Ta2NbP3 (space group No. 189) was studied in r²SCAN, where its cell volume per atom equals 15.9 Å^3/atom.
indium monosulfide (space group No. 194) was studied in PET-OMAD-S+D3(BJ) (machine-learned potential), where its cell volume per atom equals 24.7 Å^3/atom. Experimentally, InS (Pnnm) has a volume of 23.29 Å³/atom (diffraction).
Y2PN (space group No. 123) was studied in PBE, where its cell volume per atom equals 19.0 Å^3/atom.
Within PET-OMAD-S+D3(BJ) (machine-learned potential), ordered Hf0.5Zr0.5S2 (space group No. 12) is found to have a cell volume per atom of 20.3 Å^3/atom.